Computed values

## cubic In4AsP3 (P-43m)
RPBE results
isotropic Poisson ratio (VRH): 0.267
theoretical Vickers hardness (Hv, empirical model): 4.416 GPa
longitudinal sound velocity vl (polycrystalline): 4.467 km/s
S-wave velocity of the polycrystalline material: 2.520 km/s
Debye temperature from elastic constants: 274.0 K

## monoclinic TaNbW2C4 (P2/m), under biaxial strain of +1% in the (100) plane
r²SCAN results
cell parameter a: 5.371 Å
b lattice parameter: 3.159 Å
c-axis length: 5.468 Å
crystallographic density Dx: 13.12 g cm⁻³
mean nearest-neighbor separation: 2.208 Å
minimum distance from W to its nearest neighbors: 2.197 Å

## orthorhombic HfZr2VN4 (Pmm2)
MS2 results
remark: doubtful: it includes the strain energy of another functional's geometry
ΔHf: -1.62 eV atom⁻¹

## rhombohedral In8TeSSe6 (R3m), under biaxial strain of -2% in the (0001) plane
PBEsol+D3(BJ) results
me*: 0.09 m0

## tetragonal BaSrHf2O6 (P4/mmm), uniaxial [110] strain of +1.2%
GGA-PBEsol results
mean lateral strain ε_lat: -0.345 %

## tetragonal NaSrV2F11 (I4/m)
PBE+U results
volume: 11.8 Å³ per atom

## trigonal Ga2SeS (P3m1), ordered P3m1 structure with 17% unlike-atom pairs
PBE+D3(BJ) results
energy per atom referenced to the P-6m2-ordered phase with 33% unlike pairs: -0.469 meV/atom

## SnS2, nanosheet
PBE0@PBE results
E_vac − E_CBM: 4.57 eV

## vacancy-ordered double perovskite Cs2TeCl6, under 2 GPa
r²SCANh results
computed VBM–CBM gap: 3.17 eV
experiment: Cs2TeCl6 (Fm-3m) at ambient pressure: optical gap 3.15 eV (powder, 300 K, UV-vis absorption)

## PdTe2 (P-3m1)
GGA-PBE results
electronic density of states near the Fermi level (within about 0.2 eV): 0.502 states/eV per atom

## tetragonal Pb2HfZrO6 (I4/m)
GGA-PBE results
ΔHf: -2.53 eV atom⁻¹

## tetragonal Ti2CN (P4/mmm)
LDA results
ΔHf: -1.59 eV atom⁻¹

## monoclinic Sn6SSe2Te3 (C2/m)
LDA results
volume: 27.5 Å³ per atom

## Hf2Rh (I4/mcm), +2% biaxial strain in the (100) plane
r²SCAN results
c-axis length: 5.776 Å
crystallographic density Dx: 13.01 g cm⁻³
mean nearest-neighbor separation: 2.746 Å
minimum distance from Rh to its nearest neighbors: 2.746 Å
longest Rh bond length in the first coordination shell: 2.888 Å
strain perpendicular to the (100) plane: -2.723 %

## orthorhombic LiNbO3 (Pna21), under biaxial strain of -1.2% in the (001) plane
HSE06@PBE results
computed minimum direct energy gap: 5.273 eV
experiment: unstrained LiNbO3 (R3c): smallest direct gap 4.12 eV (optical absorption)

## rhombohedral Zn2InAl3O8 (R-3m), under 8 GPa
GGA-PBE results
me*: 0.30 m0

## rhombohedral Hf3NbN4 (R-3m), under biaxial strain of -1% in the (0001) plane
GGA-PBE results
cell parameter a: 3.160 Å
c-axis length: 31.43 Å
crystallographic density Dx: 12.55 g cm⁻³
mean nearest-neighbor separation: 2.235 Å
minimum distance from N to its nearest neighbors: 2.214 Å
longest N bond length in the first coordination shell: 2.263 Å

## In2SeS (Pmn21), +1.6% biaxial strain in the (001) plane
GGA-PBE results
directional harmonic mean hole mass ⟨1/mh*⟩⁻¹: 0.734 m0
strain-induced change in total energy: 1.492 meV/atom
average in-plane normal stress (+ tensile, − compressive): 0.556 GPa

## CsSnBr2I (Amm2), +2% uniaxial strain along [001]
GGA-PBEsol results
remark: doubtful: the gap is so narrow that the bands may be crossed or inverted
computed minimum direct energy gap: 0.097 eV
experiment: unstrained CsSnBr2I (alloy, Pm-3m): band gap 1.65 eV (optical absorption onset)

## cubic BaTiO3, under biaxial strain of +2% in the (001) plane
B3LYP results
computed VBM–CBM gap: 3.19 eV
experiment: unstrained BaTiO3 (Pm-3m): band gap 3.41 eV (thermal gap from high-temperature equilibrium conductivity (above 600 C), conductivity minimum vs PO2)

## orthorhombic Na2NiO2 (Immm), uniaxial [100] strain of +1%
PET-MAD-S 1.6 (machine-learned potential) results
volume: 12.3 Å³ per atom
experiment: unstrained Na2NiO2 (Cmc21): volume 11.84 Å³/atom (diffraction)

## orthorhombic Rb2PtS2 (Immm), uniaxial [100] strain of -3.6%
GGA-PBE results
volume: 26.8 Å³ per atom
experiment: unstrained Rb2PtS2 (Immm): volume 26.33 Å³/atom (diffraction)

## trigonal Mg2Cl3Br (P3m1)
PET-OMat-S+D3(BJ) (machine-learned potential) results
lowest zone-centre optic mode frequency (negative when imaginary): 31.79 1/cm

## trigonal PbSi2C3 (P3m1), under 1.5 GPa
GGA-PBE results
computed minimum direct energy gap: 1.254 eV